When Zr4AlSn in P-6m2 is calculated with PBEsol, the density is 6.819 g/cm³, the mean distance to the nearest neighbour is 2.871 Å, the lattice constant a is 4.949 Å, the lattice constant c is 5.860 Å and the mean distance from the Sn site to its 11 nearest neighbours is 3.068 Å.

We ran optB88-vdW on SrO₂ (strontium peroxide) in I4/mmm and found that its hole mass (harmonic mean over directions) is 2.557 m_e.

We ran r²SCAN on HfWCSn in R3m (remark: doubtful: it includes the strain energy of another functional's geometry) and found that its formation energy is -0.26 eV per atom.

We ran PBEsol on In2GaAlO4 in P-31m and found that its formation energy is -1.89 eV per atom.

We ran PET-OMat-S (machine-learned potential) on YCoGa5 in P4/mmm and found that its volume is 17.5 Å³ per atom.

When ordered Zr₀.₅Ti₀.₅Ni in Pm is calculated with LDA, the density of states within about 0.2 eV of the Fermi level is 0.764 states/eV per atom and the mean Fermi velocity is 2.316 10⁵ m/s.

When SnMg₂SiO₆ in R3 is calculated with rigid-ion Morse (force field) (remark: without LO-TO splitting), the highest zone-center phonon is 830 cm⁻¹.

We ran HSE06@PBE on ordered HfS₀.₅Se₁.₅ in P3m1 and found that its calculated band gap is 1.02 eV. When HfS0.5Se1.5 (alloy, P-3m1) is measured, the band gap is 1.35 eV (300 K, optical absorption edge).

We ran rev-vdW-DF2 on PbSe in Cmcm (on the lattice of PbS) and found that its mean distance to the nearest neighbour is 2.841 Å and its mean distance from the Se site to its 5 nearest neighbours is 2.955 Å.

We ran PET-OMat-S (machine-learned potential) on In₂B₂P₃As in Pmm2 and found that its volume is 18.7 Å³ per atom.

When GaSc₃C in Pm-3m is calculated with PET-OMAD-S (machine-learned potential), the shear modulus (Hill average) is 80.28 GPa, the Young's modulus (Hill average) is 188.9 GPa, the elastic constant C11 is 222.9 GPa, the elastic constant C12 is 34.60 GPa, the elastic constant C44 is 72.16 GPa and the Poisson's ratio (Hill average) is 0.177.

We ran PBE on ordered GeS₀.₅Te₀.₅ in Cm (-3% (100) biaxial strain, out-of-plane dimension fixed) (remark: doubtful) and found that its electron effective mass is 0.27 electron masses.

When ordered Ge₀.₇₅Sn₀.₂₅ in Cm is calculated with GFN1-xTB (tight binding), the volume is 26.1 Å³ per atom.

We ran PBEsol on simple cubic Ge in Pm-3m and found that its density of states within about 0.2 eV of the Fermi level is 0.458 states/eV per atom and its mean Fermi velocity is 14.48 10⁵ m/s.

We ran LDA on Mn₄Na₄PAs₃ in P4mm and found that its largest spin moment on one atom is 3.696 μB.

When VTiO₄ in Pc (+0.75% (001) biaxial strain) is calculated with PBE, the calculated band gap is 0.00 eV.

We ran LDA on GeSnSe₂Te in R3m and found that its density of states within about 0.2 eV of the Fermi level is 0.388 states/eV per atom.

When paraelectric lithium niobate (+3% (0001) biaxial strain) is calculated with WC, the volume is 11.1 Å³ per atom. When unstrained LiNbO3 (R-3c) is measured, the volume is 10.29 Å³/atom (diffraction).

We ran PBEsol on beta-PbLi in Pm-3m (uniaxial ε_[110] = -3.6%, ε⊥ = 0) and found that its mean distance to the nearest neighbour is 2.963 Å, its shortest distance from Li to its first shell of neighbours is 2.963 Å and its longest distance from Li to its first shell of neighbours is 3.035 Å.

We ran r²SCAN on BiP₃Se₂Te₄ in Imm2 (6 GPa) and found that its density of states within about 0.2 eV of the Fermi level is 0.492 states/eV per atom.

We ran PBEsol on NiCuAl2 in P4/mmm (+3% biaxial strain in the (001) plane) and found that its density of states within about 0.2 eV of the Fermi level is 0.258 states/eV per atom, its mean Fermi velocity is 8.827 10⁵ m/s, its energy relative to the unstrained cell is 9.549 meV/atom and its mean in-plane stress, positive in tension is 4.148 GPa.

When Co₆MgP₄ in P-6m2 is calculated with PBEsol, the density of states within about 0.4 eV of the Fermi level is 0.562 states/eV per atom.

We ran PBEsol on Na2TaNO6 in R32 (remark: doubtful) and found that its hole mass (harmonic mean over directions) is 1.826 m_e.

When YNbO4 in P21/c (+2.4% uniaxial strain along [001]) is calculated with PBE, the lattice constant a is 5.916 Å, the lattice constant b is 4.926 Å, the lattice constant c is 5.966 Å, the density is 5.060 g/cm³, the mean distance to the nearest neighbour is 2.023 Å and the shortest distance from Nb to its first shell of neighbours is 1.946 Å. When unstrained YNbO4 (C2/c) is measured, the density is 5.52 g/cm³.